Computed values

When MnFeI$_{4}$ [P$\bar{4}$2c, tetragonal] is calculated with r²SCAN+U+rVV10, the V/N is 38 Å^3/atom.
We ran r2SCAN on Hf$_{3}$Zr$_{7}$Ga$_{3}$Sb$_{3}$ [P$\bar{6}$2m, hexagonal] and found that its V/N is 21 Å^3/atom.
As measured, HBO2 (P21/c) has a volume of 8.79 Å³/atom (183 K, diffraction). We ran r²SCAN+rVV10 on HBO2 [P21/c] and found that its V/N is 8 Å^3/atom.
We ran r2SCAN on K3TmSb2O6 [P-3m1] and found that its V/N is 18 Å^3/atom.
When TlYIn$_{2}$I$_{6}$ [R3, rhombohedral] is calculated with r²SCAN+rVV10, the V/N is 44 Å^3/atom.
We ran r2SCAN on MnTi3S6 [P-31c] and found that its V/N is 18 Å^3/atom.
When CsK$_{2}$Te$_{2}$ [P2$_{1}$/m, monoclinic] is calculated with r²SCAN+rVV10, the V/N is 46 Å^3/atom.
We ran r2SCAN on Pt2Ag6Au [C2/m] and found that its V/N is 17 Å^3/atom.
When Cs$_{2}$SrCuCl$_{6}$ [I4/mmm, tetragonal] is calculated with r²SCAN+rVV10, the V/N is 29 Å^3/atom.
When MnGa2S4 (C2/c) is measured, the volume is 20.77 Å³/atom (diffraction). We ran r2SCAN on monoclinic manganese thiogallate and found that its V/N is 21 Å^3/atom.
We ran r2SCAN on InGe2TaO8 [I-4m2] and found that its V/N is 11 Å^3/atom.
When Li2PbNpS4 [P2/m] is calculated with r2SCAN, the V/N is 22 Å^3/atom.
When FePt$_{12}$Al$_{3}$ [P4/mmm, tetragonal] is calculated with r2SCAN, the V/N is 15 Å^3/atom.
When LiBi$_{2}$PdO$_{6}$ [R3, rhombohedral] is calculated with r2SCAN, the V/N is 13 Å^3/atom.
When Li$_{2}$PaGeSe$_{4}$ [P2/m, monoclinic] is calculated with r2SCAN, the V/N is 23 Å^3/atom.
When Fe$_{4}$Pd$_{15}$Pt [P4/mmm, tetragonal] is calculated with r2SCAN, the V/N is 15 Å^3/atom.